tetragonal ordered Zr0.4Ti0.6N (I4/mmm), (001)-plane biaxial strain: -0.75% by PBE => cell volume per atom 10.7 Å^3/atom
monoclinic Al2B3N5 (Cm) by MACE-MPA-0 (machine-learned potential) => cell volume per atom 9.1 Å^3/atom
trigonal Al3PAs2 (P3m1) by LDA => cell volume per atom 21.5 Å^3/atom
orthorhombic CoPd3Ni2 (Amm2), (001)-plane biaxial strain: +1% by PBE => cell volume per atom 13.5 Å^3/atom
orthorhombic RbPbI2Br (Pmmm) by PET-OMAD-S+D3(BJ) (machine-learned potential) => cell volume per atom 40.4 Å^3/atom
orthorhombic Ag5InSnSb (Pmm2), (001)-plane biaxial strain: -3% by LDA => cell volume per atom 19.0 Å^3/atom
VMn2Si (Fm-3m) by PBEsol => cell volume per atom 11.0 Å^3/atom
ε-FeSi-type nickel monosilicide by PBE => cell volume per atom 11.5 Å^3/atom; vs measured: NiSi (Pnma): volume 12.09 Å³/atom (diffraction)
tetragonal IrCoAl2 (P4/mmm) by PBE => cell volume per atom 12.7 Å^3/atom
monoclinic Ti7NiSi8 (Cm) by MACE-MPA-0 (machine-learned potential) => cell volume per atom 14.5 Å^3/atom
rhombohedral ordered Hg0.4Mg0.6S0.8Se0.2 (R3m), (0001)-plane biaxial strain: -2% by PBEsol => cell volume per atom 23.9 Å^3/atom
monoclinic TiCoNi2Si4 (Pm) by PET-OMat-S (machine-learned potential) => cell volume per atom 12.9 Å^3/atom
cubic Tl3SbCl6 (Fm-3m), under 1.5 GPa pressure by PET-OMat-S (machine-learned potential) => cell volume per atom 33.9 Å^3/atom
tetragonal ZnSn3O4 (P4mm), under 1 GPa pressure by LDA => cell volume per atom 15.9 Å^3/atom
ZrPCl (P3m1) by r²SCAN+rVV10 => cell volume per atom 23.9 Å^3/atom
ZnSe (P6222) by Stillinger-Weber (force field) => cell volume per atom 21.7 Å^3/atom; vs measured: ZnSe (F-43m): volume 22.55 Å³/atom (diffraction)
Al4PAs3 (Pmm2) by AM05 => cell volume per atom 22.5 Å^3/atom
rutile manganous fluoride (P42/mnm), (001)-plane biaxial strain: +2.4% by PW91 (remark: not the ground state) => cell volume per atom 13.6 Å^3/atom; vs measured: unstrained MnF2 (P42/mnm): volume 13.11 Å³/atom (diffraction)
orthorhombic ZnSnCSe (I212121), +1.5% [010] uniaxial strain by PBEsol+U => cell volume per atom 18.8 Å^3/atom
hexagonal CuSn4P3 (P-6m2), under 1 GPa pressure by PBEsol => cell volume per atom 20.7 Å^3/atom
orthorhombic Ba2OBr2 (Cmmm) by MACE-MPA-0+D3(BJ) (machine-learned potential) => cell volume per atom 30.7 Å^3/atom
magnesium metagermanate ilmenite by PBE => cell volume per atom 10.1 Å^3/atom; vs measured: volume 9.67 Å³/atom (diffraction)
tetragonal thallium gallium selenide (TlGaSe2) (I4/mcm) by PET-OMat-S (machine-learned potential) => cell volume per atom 27.6 Å^3/atom; vs measured: volume 26.01 Å³/atom (diffraction)
tetragonal PdTi2GeSi2 (P4mm), under 4 GPa pressure by MACE-MPA-0 (machine-learned potential) => cell volume per atom 14.7 Å^3/atom